Simulation summary

cubic Ta₃Ru in Pm3̄n, cubic, constrained to the Mo₃Ru lattice / LDA / calculated band gap 0.00 eV
orthorhombic Al₄P₂AsSb in Amm2, orthorhombic, (001) plane strained biaxially by +0.75% / LDA / calculated smallest direct gap 0.599 eV
BaCaBiTaO6 in Cm / GW (G₀W₀@HSE06) / calculated band gap 3.99 eV
monoclinic Rb₂YScSe₃S in Pm, monoclinic / HSE06 / mean distance from Se to its 3 nearest neighbours 2.811 Å / mean distance from S to its 3 nearest neighbours 2.722 Å
hcp Co in P6₃/mmc, hexagonal, +3% shear deformation between [11̄00] and [0001] / PBEsol+DMFT / largest lasting moment of a d shell in the paramagnet 0.637 μB / largest instantaneous moment of a d shell 1.581 μB / mass enhancement of the quasiparticles 1.988
Ru3TiAl2 in P-3m1 / PBEsol / density of states within about 0.4 eV of the Fermi level 0.636 states/eV per atom / shear modulus (Hill average) 112.6 GPa / Young's modulus (Hill average) 289.7 GPa / highest zone-centre vibration of the computed cell 351.8 cm⁻¹ / energy of mixing from RuAl and RuTi in the Pm-3m structure -45.27 meV/atom / Poisson's ratio (Hill average) 0.287
L12 TiCo₃, (111) plane strained biaxially by -1.2% / PBEsol (remark: doubtful: the cells may be in different spin or electronic states, so their differences needn't come from the stated change; without LO-TO splitting) / top optical phonon 298 cm-1
rhombohedral CsIO₃ in R3m, rhombohedral, constrained to the RbIO₃ lattice / HSE06 / calculated band gap 4.09 eV; vs measured: unstrained CsIO3 (R3m): band gap = 4.2 eV (powder)
MgCd7SSe7 in P3m1, -0.5% biaxial strain in the (0001) plane / PBEsol / energy relative to the unstrained cell 0.358 meV/atom / mean in-plane stress, positive in tension -0.419 GPa
trigonal InGaPAs in P3m1, trigonal / MACE-MPA-0 (machine-learned potential) (remark: without LO-TO splitting) / top optical phonon 337 cm-1
Cs2HgGeSe4 in I-42m, -3.6% uniaxial strain along [110] / PBEsol / volume 31.2 Å³/atom
monoclinic Hg₃TeS₂ in C2, monoclinic, constrained to the Cd₃TeS₂ lattice / HSE06 / lowest optical phonon at the zone centre (negative if imaginary) 22.90 cm⁻¹